Calculations on Fe1 Ni2 Pt1 (space group No. 51) (-2.4% uniaxial strain along [100]) with PET-OMat-S (machine-learned potential) yield an energy relative to the unstrained structure of 6.414 meV/atom and a uniaxial normal stress (compression negative) of -7.147 GPa.
With PET-MAD-S 1.6 (machine-learned potential), we obtain for TaRuP2 (space group Pmm2) a Hill-averaged shear modulus G_H of 92.75 GPa, an E_Hill of 241.1 GPa, a ν_H of 0.300, a v_L (polycrystal) of 5.756 km s⁻¹, a transverse sound velocity v_t of the polycrystalline aggregate of 3.078 km s⁻¹ and a Debye characteristic temperature from elastic data of 418.9 K.
With PBEsol, we obtain for NaSbO2 (space group P4mm) a ρ_calc of 4.928 g cm⁻³, an average nearest-neighbor distance of 2.139 Å, a minimum first-shell coordination distance d_min of Sb of 2.091 Å and a longest Sb bond length in the first coordination shell of 2.091 Å.
With rSCAN, we obtain for Mo1 Re1 S3 Se1 (space group No. 156) a magnetic moment of 0.13 Bohr magnetons per atom.
Calculations on ordered Hg0.8Zn0.2S (space group No. 160) (-2.4% biaxial strain in the (10-10) plane) with PBE0+D3(BJ)-ATM yield a calculated minimum vertical band gap of 1.244 eV.
With PBE, we obtain for Ba1 O3 Sr1 Zn1 (space group No. 44) (at 3 GPa) a calculated E_gap of 1.09 eV.
Calculations on AlB2-type TaB2 (space group No. 191) with PBE yield a K_0 of 305 GPa. In the lab, it shows a bulk modulus of 336.3 GPa (AlB2-type hexagonal, powder, equation of state from high-pressure X-ray diffraction).
With PBEsol, we obtain for ordered Hf0.5Ti0.5Ge (space group No. 38) (+3% biaxial strain in the (001) plane, other dimensions held) a DOS near E_F (about ±0.2 eV) of 0.507 states/eV per atom, an energy relative to the unstrained structure of 29.33 meV/atom and an average in-plane normal stress (+ tensile, − compressive) of 8.889 GPa.
With rigid-ion Morse (force field), we obtain for Al2 Ca1 O6 Zr1 (space group No. 123) a Hill-averaged shear modulus G_H of 107.5 GPa, an E_Hill of 276.3 GPa, a single-crystal elastic constant C11 of 300.2 GPa, a single-crystal elastic constant C12 of 192.8 GPa, a single-crystal elastic constant C13 of 146.6 GPa and a single-crystal elastic constant C33 of 358.1 GPa.
Calculations on Hf1 N2 V1 (space group No. 123) with PBEsol (remark: doubtful) yield a spin polarisation near the Fermi level of 25.81 % and a max. atomic spin moment m_s of 0.536 μ_B.
With MACE-MPA-0 (machine-learned potential), we obtain for Ba3 O9 Sn1 Ti2 (space group No. 65) a V/N of 13.6 Å3/atom.
Calculations on Ga1 Ge2 Se5 Y1 (space group No. 156) with HSE06 yield a calculated minimum vertical band gap of 0.930 eV.
Calculations on 15R-SiC with mBJ yield a m_e* of 0.38 m_e. Experiment gives it an electron mass of 1 m_e (15R).
With Stillinger-Weber (force field), we obtain for ordered Cd0.5Zn0.5Se0.5Te0.5 (space group No. 25) (-1% biaxial strain in the (001) plane) an energy relative to the unstrained structure of 1.323 meV/atom and an average in-plane normal stress (+ tensile, − compressive) of -0.769 GPa.
With r²SCAN, we obtain for Ge2 Pb1 Si1 (space group No. 156) (remark: doubtful: it includes the strain energy of another functional's geometry) an enthalpy of formation of 0.22 eV atom⁻¹.
With r²SCAN, we obtain for SrInSn (space group P63/mmc) (remark: without LO-TO splitting) a highest optical phonon frequency at Γ of 165 cm^-1.
Calculations on Ba2LiScO4 (space group P4/mmm) (+0.5% biaxial strain in the (001) plane) with PBEsol yield an ε_⊥ (normal to the (001) plane) of -0.231 %.
With SevenNet-l3i5 (machine-learned potential), we obtain for Bi2 Cd1 Mg2 (space group No. 164) (remark: without LO-TO splitting) a highest optical phonon frequency at Γ of 184 cm^-1.
With r²SCAN, we obtain for TiW (space group Pm-3m) an enthalpy of formation of 0.13 eV atom⁻¹.
With HSEsol, we obtain for high quartz (SiO2) (at 6 GPa) a calculated minimum vertical band gap of 7.488 eV. When SiO2 (P42/mnm) at ambient pressure is measured, the optical gap is 8.75 eV (single crystal, 290 K, optical absorption threshold).
Calculations on CaFCl (space group P4/nmm) (-0.75% biaxial strain in the (001) plane) with optB88-vdW yield an energy relative to the unstrained structure of 0.531 meV/atom and an average in-plane normal stress (+ tensile, − compressive) of -0.638 GPa.
Calculations on ordered PtNiGe0.5Si1.5 (space group No. 6) with PET-OMat-S (machine-learned potential) yield a lowest q = 0 optical phonon frequency ν_opt (minus sign if imaginary) of 74.40 cm^-1.
With PBEsol, we obtain for InAlPAs (space group Pmm2) (+1.8% shear strain between [100] and [010]) a m_e* of 0.10 m_e.
Calculations on eta2-AlCu (space group No. 12) (+4.5% uniaxial strain along [001], other dimensions held) with r²SCAN yield an average nearest-neighbor distance of 2.481 Å, a minimum first-shell coordination distance d_min of Al of 2.397 Å and a longest Al bond length in the first coordination shell of 3.159 Å.
Calculations on Sc3InAlN5 (space group I4mm) with PBEsol yield an enthalpy of formation of -1.40 eV atom⁻¹.
Calculations on ordered Sn0.2Si0.8C (space group No. 119) with PBEsol yield a m_e* of 0.29 m_e.
With PBE+U, we obtain for C2 Gd1 K1 O6 (space group No. 15) an enthalpy of formation of -2.56 eV atom⁻¹.
Calculations on Nb1 Ta2 (space group No. 164) (on the lattice of NbW2) with PBE yield a DOS near E_F (about ±0.2 eV) of 1.198 states/eV per atom.
Calculations on Ag4 Hf1 Nb1 Sc2 (space group No. 25) with PET-OMat-S (machine-learned potential) yield an enthalpy of formation of 0.01 eV atom⁻¹.
With PBE, we obtain for Be2C (space group Fm-3m) (+3% uniaxial strain along [110], other dimensions held) a calculated E_gap of 0.92 eV.
Calculations on Mo2 Se8 Ta1 W1 (space group No. 8) (+1.5% uniaxial strain along [010]) with GFN1-xTB (tight binding) yield a calculated E_gap of 0.00 eV.
With SevenNet-l3i5 (machine-learned potential), we obtain for Cd1 Ti2 (space group No. 139) (at 1.5 GPa) a V/N of 18.1 Å3/atom. Experiment gives Cd1 Ti2 (I4/mmm) at ambient pressure a volume of 18.36 Å³/atom (diffraction).